DFT results

TiGeN2O (Cc), +2.25% shear strain between [001] and [100] / GGA-PBE / hole mass (harmonic mean over directions): 1.972 m_e / energy relative to the unstrained cell: 0.606 meV/atom / shear stress: 0.548 GPa
Cu2MnGeS4 (Pmn21), +4.5% shear, axes [001] and [100] / TASK / hole mass (harmonic mean over directions): 0.628 m_e / largest spin moment on one atom: 4.381 μB; vs experiment: unstrained Cu2MnGeS4 (Pmn21): ordered moment 4.3 μB (for Mn, neutron diffraction)
Sn2ZnO3 (Cmm2), at a pressure of 3 GPa / PBE+D3(BJ) (remark: doubtful: the gap is so narrow that the bands may be inverted) / hole mass (harmonic mean over directions): 0.264 m_e
Pb2GaTaN4 (P4mm) / GGA-PBEsol (remark: doubtful) / hole mass (harmonic mean over directions): 0.752 m_e
ordered Mg0.5Zn0.5Br2 (Cmmm) / GGA-PBE / hole mass (harmonic mean over directions): 1.357 m_e
Te2MoO9 (Cmmm) / PW91 (remark: doubtful: the gap is so narrow that the bands may be inverted) / hole mass (harmonic mean over directions): 1.598 m_e
ordered Sn0.5Si0.5O2 (C2) / LAK / hole mass (harmonic mean over directions): 2.099 m_e
SnSi2O6 (C2), biaxial ε∥ = -2.4%, (001) plane / GGA-PBE (remark: doubtful) / hole mass (harmonic mean over directions): 3.361 m_e